Simulation summary

At the DFT-PBEsol level, a freestanding sheet of Cr4S3OBr4 (remark: doubtful) shows an ionization potential of 5.55 eV.

At the DFT-PBE level, tetragonal AgCuMn2Sb2 [#115] (ε_biax = +0.75% in the (001) plane) shows a density of states within about 0.2 eV of the Fermi level of 0.475 states/eV per atom and a largest spin moment on one atom of 3.882 μB.

At the DFT-PBEsol level, monoclinic ordered Sn0.5Si0.5O2 [#7] (ε_biax = +1.5% in the (001) plane) shows a mean electron mass of 0.59 electron masses.

According to PBE0, orthorhombic In3P2As [#25] (ε_biax = +2% in the (001) plane) has a calculated band gap of 1.43 eV.

At the GFN1-xTB (tight binding) level, orthorhombic ordered W0.75Mo0.25Se2 [#25] (ε_biax = +1% in the (010) plane) shows a calculated band gap of 1.19 eV.

According to DFT-PBE, Fe5CoNi4 [C2/m] (+6.75% shear strain between [010] and [001]) has a density of states within about 0.2 eV of the Fermi level of 0.809 states/eV per atom, a spin polarisation near the Fermi level of -55.97 %, a largest spin moment on one atom of 2.637 μB, an energy relative to the unstrained cell of 20.46 meV/atom and a shear stress of 8.476 GPa.

According to CHGNet 0.3.0 (machine-learned potential), orthorhombic WPt [#51] has a volume of 15.6 Å³ per atom.

According to BLYP, orthorhombic MnFeRuNi5 [#25] (remark: doubtful: it includes the strain energy of another functional's geometry) has an energy of formation of 0.03 eV per atom.

According to DFT-PBE, monoclinic Zr3GeO8 [#10] has an energy of formation of -2.88 eV per atom.

At the MACE-MPA-0+D3(BJ) (machine-learned potential) level, rhombohedral CuAlTi2O6 [#146] (-2% strain applied along the [1-100] axis) shows a lowest optical phonon at the zone centre (negative if imaginary) of 83.74 cm⁻¹.

At the PET-OMat-S (machine-learned potential) level, hexagonal KPb2PF2 [#187] (2 GPa) shows a volume of 22.3 Å³ per atom.

At the DFT-r2SCAN level, trigonal K2Sn2CS [#156] shows a density of states within about 0.2 eV of the Fermi level of 0.667 states/eV per atom.

At the DFT-PBEsol level, baddeleyite-type TiO2 shows an energy of formation of -3.14 eV per atom. In the lab, TiO2 (P42/mnm) shows a formation enthalpy of -943.9 kJ/mol (298 K, CODATA review of thermochemical data).

At the rev-vdW-DF2 level, trigonal PbGeCSi [#156] (6 GPa) shows a volume of 18.7 Å³ per atom.

According to AM05, Ta2W2TiC5 [I4/mmm] has a density of states within about 0.2 eV of the Fermi level of 0.376 states/eV per atom.

According to DFT-PBE, cubic ordered Mg0.75Zn0.25O [#221] (under +3.6% shear between [001] and [110]) has a static permittivity of 13.9.